When Sc₄ZrN₅ in I4/m, tetragonal (biaxial ε_∥ = +1%, (100) plane) is calculated with r2SCAN, the volume is 12 Å³/atom. We ran SevenNet-0 (machine-learned potential) on IrCu₂Te₆ in P-31m, trigonal and found that its volume is 24 Å³/atom. We ran r2SCAN+rVV10 on Mg₂CoZn₃ in R-3m, rhombohedral and found that its volume is 15 Å³/atom. We ran PBEsol on LiHTe in Pmc2₁, orthorhombic (biaxial ε_∥ = +2.25%, (100) plane) and found that its volume is 23 Å³/atom. When TaMoCN in P3m1, trigonal (P3m1 site ordering, fraction of unlike pairs = 6%) is calculated with PBEsol, the volume is 11 Å³/atom. We ran LDA on SnO in Pca2₁, orthorhombic and found that its volume is 18 Å³/atom. In the lab, SnO (P4/nmm) shows a volume of 18.13 Å³/atom (296 K, diffraction). When MgZn₂Bi₂ in P-3m1, trigonal is calculated with r2SCAN, the volume is 25 Å³/atom. When CaCuOTe in P4/nmm is calculated with SevenNet-0 (machine-learned potential), the volume is 24 Å³/atom. When In in Im-3m, cubic is calculated with PBEsol, the volume is 26 Å³/atom. Experimentally, In (I4/mmm) has a volume of 26.02 Å³/atom (diffraction). When TaRuW2Mo2 in I4/mmm is calculated with HSE06, the volume is 16 Å³/atom. We ran SevenNet-0 (machine-learned potential) on ZrPd₆Bi in P4/mmm, tetragonal and found that its volume is 17 Å³/atom. We ran MACE-MPA-0 (machine-learned potential) on Au₆In₅ in C2/m, monoclinic and found that its volume is 22 Å³/atom. We ran r2SCAN on FeCo₄Pt in P6/mmm, hexagonal and found that its volume is 12 Å³/atom. When Ca₂Hg₆S₅Se₃ in P3m1, trigonal is calculated with PBEsol, the volume is 28 Å³/atom. We ran r2SCAN on VFe2 in I4/mmm (remark: doubtful) and found that its volume is 12 Å³/atom. We ran PBEsol on perovskite KNiF₃ (biaxial ε_∥ = +1.5%, (001) plane) and found that its volume is 13 Å³/atom.